DFT results

* C30H36Br2N2O4 in P-1: r2SCAN+D3(BJ) b-axis lattice constant 8.250 angstrom, lattice parameter c 18.11 angstrom, theoretical density 1.579 g/cm^3, mean nearest-neighbour distance 1.168 angstrom, minimum distance from Br to its nearest neighbors 1.886 angstrom, largest Br–ligand distance in the first coordination shell 1.886 angstrom [experiment: a = 4.681, b = 8.334, c = 18.206 Å (153 K, X-ray diffraction, on the paper's own axes)]
* Pt2S2SeTe in P21/m, #11: r2SCAN+D3(BJ) b-axis lattice constant 3.709 angstrom, lattice parameter c 12.83 angstrom, theoretical density 8.620 g/cm^3, mean nearest-neighbour distance 2.456 angstrom, β angle of the conventional unit cell 91.06 deg, minimum distance from Te to its nearest neighbors 2.622 angstrom
* UCd2O5 in C2/c, #15, biaxially strained by +1% in the (001) plane: r²SCAN (remark: doubtful: two programs disagree under PBEsol) b-axis lattice constant 5.422 angstrom, largest Cd–ligand distance in the first coordination shell 2.483 angstrom
* Ca3Ga4Si2 in C2/m: GGA-PBEsol (remark: doubtful) b-axis lattice constant 4.168 angstrom
* HgTcF6 in C2/m: r2SCAN+D3(BJ) (remark: doubtful: two programs disagree under rev-vdW-DF2) b-axis lattice constant 7.790 angstrom, lattice parameter c 5.479 angstrom
* Au3Ag2Zn in Cmmm, #65: r²SCAN (remark: doubtful) b-axis lattice constant 12.52 angstrom
* N in P21, at 2 GPa: r2SCAN+D3(BJ) b-axis lattice constant 6.103 angstrom, theoretical density 1.480 g/cm^3, minimum distance from N to its nearest neighbors 1.106 angstrom, largest N–ligand distance in the first coordination shell 1.106 angstrom, volumetric strain -19.07 % [experiment: N2 (cubic, Pa-3) at ambient pressure: density = 1.03 g/cm³]
* TeS in P1, #1: GGA-PBEsol (remark: doubtful) b-axis lattice constant 4.161 angstrom, minimum distance from S to its nearest neighbors 2.096 angstrom
* Au2CuIn4 in C2/m, #12, at 1 gigapascals: r²SCAN b-axis lattice constant 4.343 angstrom, lattice parameter c 5.647 angstrom, theoretical density 10.46 g/cm^3, mean nearest-neighbour distance 2.680 angstrom, mean Au-site bond distance (CN = 10) 2.895 angstrom
* C6N4 in P21/c, #14: HSE06+D3 (remark: doubtful: two programs disagree under rVV10) b-axis lattice constant 6.143 angstrom [experiment: b = 6.214 Å (295 K, diffraction, on the paper's own axes)]
* C2H6Hg in P21/c, #14, at 1 gigapascals: r2SCAN+D3(BJ) (remark: doubtful) b-axis lattice constant 7.613 angstrom, lattice parameter c 6.968 angstrom
* C6H9BF3NO in P21/c, #14: r2SCAN+D3(BJ) (remark: doubtful: two programs disagree under rVV10) b-axis lattice constant 7.366 angstrom [experiment: a = 7.575, b = 7.524, c = 13.589 Å (98 K, X-ray diffraction, on the paper's own axes)]
* MgZn2 in C2/c, #15, biaxially strained by +1.5% in the (001) plane: r²SCAN b-axis lattice constant 4.814 angstrom, theoretical density 5.185 g/cm^3, minimum distance from Zn to its nearest neighbors 2.679 angstrom, largest Zn–ligand distance in the first coordination shell 3.139 angstrom [experiment: unstrained MgZn2 (η', distorted Ni2In (B8_2) type, P21/m): density = 4.34 g/cm³ (density from lattice constants, precipitate in Al-Zn-Mg alloy, electron diffraction)]
* C14H8ClNO2 in P212121, #19: r2SCAN+D3(BJ) (remark: doubtful: two programs disagree under rVV10) b-axis lattice constant 7.393 angstrom [experiment: a = 6.819, b = 7.706, c = 21.749 Å (294 K, diffraction, on the paper's own axes)]
* C8H7SbTe2 in P21, #4, biaxially strained by -1.5% in the (001) plane: r2SCAN+D3(BJ) b-axis lattice constant 11.08 angstrom, lattice parameter c 12.08 angstrom, theoretical density 3.179 g/cm^3, mean nearest-neighbour distance 1.313 angstrom
* TaNO2F6 in C2/m, #12, at 1 gigapascals: HSE06+D3 b-axis lattice constant 6.089 angstrom, lattice parameter c 5.041 angstrom, theoretical density 4.141 g/cm^3, mean nearest-neighbour distance 1.669 angstrom, mean Ta-site bond distance (CN = 6) 1.904 angstrom
* C28H12F4N4O2S2 in P-1: r2SCAN+D3(BJ) b-axis lattice constant 7.872 angstrom, lattice parameter c 11.54 angstrom, theoretical density 1.681 g/cm^3, mean nearest-neighbour distance 1.237 angstrom, minimum distance from N to its nearest neighbors 1.157 angstrom, largest N–ligand distance in the first coordination shell 1.158 angstrom [experiment: a = 7.971, b = 11.72, c = 7.066 Å (single crystal, 298 K, single-crystal X-ray diffraction, on the paper's own axes)]
* C4H9Cl2F3O3PSSb in P21/c, #14: r2SCAN+D3(BJ) (remark: doubtful: two programs disagree under rVV10) b-axis lattice constant 10.94 angstrom
* Co2AlInO8 in P-1, #2, non-spin-polarized: r²SCAN (remark: doubtful) b-axis lattice constant 5.050 angstrom
* BaIrIn2 in Cmcm, at 3 GPa: r²SCAN (remark: doubtful) b-axis lattice constant 11.15 angstrom, largest Ir–ligand distance in the first coordination shell 3.387 angstrom [experiment: BaIrIn2 (Cmcm): a = 4.433, b = 11.513, c = 8.06 Å (diffraction, on the paper's own axes)]
* Si2CSn in Pmm2, #25: r²SCAN b-axis lattice constant 4.599 angstrom, theoretical density 4.449 g/cm^3, mean nearest-neighbour distance 2.208 angstrom, largest C–ligand distance in the first coordination shell 2.299 angstrom
* C28H20F4N6 in P21/m, #11: rVV10 b-axis lattice constant 22.88 angstrom, theoretical density 1.475 g/cm^3, mean nearest-neighbour distance 1.196 angstrom, β angle of the conventional unit cell 110.7 deg [experiment: a = 6.669, b = 22.884, c = 8.37 Å (single crystal, 300 K, single-crystal X-ray diffraction, on the paper's own axes)]
* Te2O2SeS in Pm, +2% biaxial strain in the (001) plane: HSE06+D3 b-axis lattice constant 3.664 angstrom, lattice parameter c 7.601 angstrom, theoretical density 5.315 g/cm^3, mean nearest-neighbour distance 2.121 angstrom, minimum distance from S to its nearest neighbors 2.501 angstrom, largest S–ligand distance in the first coordination shell 2.501 angstrom
* SO2 in P21, #4: r2SCAN+D3(BJ) b-axis lattice constant 4.351 angstrom, lattice parameter c 6.155 angstrom, theoretical density 2.047 g/cm^3, mean nearest-neighbour distance 1.438 angstrom, β angle of the conventional unit cell 101.2 deg [experiment: SO2 (phase not stated): density = 1.928 g/cm³ (82 K)]